Calculated properties

- monoclinic Bi2Sb2Se3STe2 [Pm, #6]: PBE+D3(BJ) mean bond length at the Se site for 3-fold coordination 2.847 angstrom, mean bond length at the S site for 3-fold coordination 2.720 angstrom
- cubic dilithium oxide (Li2O) [Fm-3m, #225], (111) surface, 13.2 Å film: PBEsol surface energy σ 0.61 J m⁻²
- (100)-oriented tetragonal HfWO4 surface [I-4m2, #119], 8.1 Å film: PBE density of states within about 0.2 eV of the Fermi energy 0.481 states/eV per atom
- monoclinic Sn2PbGe3Si4 [Pm, #6]: PBE mean bond length at the Sn site for 4-fold coordination 2.615 angstrom, mean bond length at the Pb site for 4-fold coordination 2.679 angstrom
- orthorhombic LaGa2 [Imma, #74]: r²SCAN density of states within about 0.2 eV of the Fermi energy 0.571 states/eV per atom
- (110)-oriented rocksalt magnesium monoxide surface, 22.3 Å film: MACE-MPA-0 (machine-learned potential) surface energy σ 1.96 J m⁻² [measured: MgO (Fm-3m): mean surface energy 1.2 J/m² (298 K)]
- β-Ga2O3 [C2/m]: PBE0@PBE calculated band gap E_g 4.41 eV [measured: band gap 4.6 eV (beta, monoclinic, powder, 300 K, diffuse reflectance)]
- rhombohedral GaAlO3 [R-3, #148], nitrogen-for-oxygen substitution, 16.7% N: PBEsol total spin magnetic moment of the cell 1 Bohr magnetons, largest on-site spin moment 0.514 Bohr magnetons
- rhombohedral NiFeSb [R3m, #160], neutral vacancy on the antimony sublattice, 24-atom cell: r2SCAN+rVV10 (remark: doubtful) total spin magnetic moment of the cell 0.086 Bohr magnetons, largest on-site spin moment 3.300 Bohr magnetons
- (11-20)-oriented trigonal MgZn3S2Se2 surface [P3m1, #156], 4.0 Å film: PBE average nearest-neighbour interatomic distance 2.333 angstrom, film thickness t from the outermost nuclear positions 2.662 angstrom, separation of the closest pair of atoms 2.262 angstrom
- tantalum(V) oxide (Ta2O5), (010)-oriented film, about 13 Å thick, with Se for the outermost O: PBEsol WF 4.40 eV
- nickel dibromide (NiBr2), tellurium-for-bromine substitution in a sheet, 1 in 24: PBEsol substitution energy 1.47 eV
- (110)-oriented antifluorite disodium selenide surface [Fm-3m, #225], 9.7 Å film: MS2 (remark: doubtful: it includes the strain energy of another functional's geometry) surface energy σ 0.37 J m⁻²
- ScInN2 [P4/mmm], (110) surface, 4.5 Å film: PBEsol electron affinity χ 3.80 eV
- trigonal germanium monohydride (GeH) [P-3m1, #164], isolated sheet, 1 layer: r2SCAN+rVV10 electron affinity χ 3.43 eV
- rhombohedral AgP2BiSe6 [R-3, #148], isolated sheet, 4 layers: HSE06@PBE ionization energy 5.87 eV
- hexagonal zirconium(III) nitride (ZrN) [P6_3/mmc, #194], (10-10) surface, 11.0 Å film: PBEsol surface energy σ 1.75 J m⁻²
- CoCu [P-6m2], (11-20) surface, 7.4 Å film: EAM (force field) surface energy σ 1.97 J m⁻²
- monoclinic hafnium zirconate (HfZrO4) [P2_1/m, #11], neutral vacancy on the hafnium sublattice, 24-atom cell: PBEsol (remark: doubtful) largest on-site spin moment 0.627 Bohr magnetons
- W3Mo2 [C2/m]: PBE volume 16.0 Å3/atom
- tetragonal CaSn3SeS3 [P4/mmm, #123]: PBEsol D_calc 4.914 g/cm3, average nearest-neighbour interatomic distance 2.888 angstrom, lattice constant a 5.782 angstrom, c-axis lattice parameter 5.776 angstrom, mean bond length at the Se site for 6-fold coordination 2.890 angstrom, mean bond length at the S site for 6-fold coordination 2.890 angstrom
- zinc-blende CuCl [F-43m], (110) surface, 5.7 Å film: PBE surface energy σ -0.07 J m⁻²
- fcc cobalt metal: r²SCAN net spin moment 1.85 μ_B/atom [measured: saturation moment per atom 1.74 μB (fcc, saturation magnetization)]
- BiSbSeTe2 [R3m], sheet, 1 layer: PBE+D3(BJ) cleavage energy 0.45 J m⁻²
- In2SeS [R3m]: rVV10 (remark: doubtful: it includes the strain energy of another functional's geometry) formation energy -0.52 eV per atom
- marcasite-type ruthenium diarsenide, silicon-for-arsenic substitution, 1 in 16: PBEsol lattice constant a 5.454 angstrom, b-axis length 6.149 angstrom, c-axis lattice parameter 2.954 angstrom, mean dopant-site bond length (CN = 4) 2.442 angstrom, relative variation of the volume per atom -0.360 %
- Pd2Ni3 [Immm], (001) surface, 6.8 Å film: PBE average nearest-neighbour interatomic distance 2.490 angstrom, film thickness t from the outermost nuclear positions 5.081 angstrom, separation of the closest pair of atoms 2.420 angstrom
- beta-trisilicon tetranitride [P6_3/m, #176], neutral vacancy on the nitrogen sublattice (site 1 of 2), 28-atom cell: PBE (remark: doubtful) total spin magnetic moment of the cell 1 Bohr magnetons
- (111)-oriented fluorite-type nickel disilicide surface, 12.4 Å film: PBE WF 4.56 eV [measured: NiSi2 (Fm-3m): work function 5.03 eV]
- (110)-oriented B2 MgSc surface, 12.6 Å film: PBEsol surface energy σ 1.16 J m⁻²
- SrBaNb2O6 [P4/mmm]: LDA density of states within about 0.4 eV of the Fermi energy 0.232 states/eV per atom
- tetragonal Al2AsP [P-4m2, #115]: B3LYP (remark: doubtful: it includes the strain energy of another functional's geometry) alloy formation enthalpy from the F-43m parent compounds AlAs and AlP 8.444 meV per atom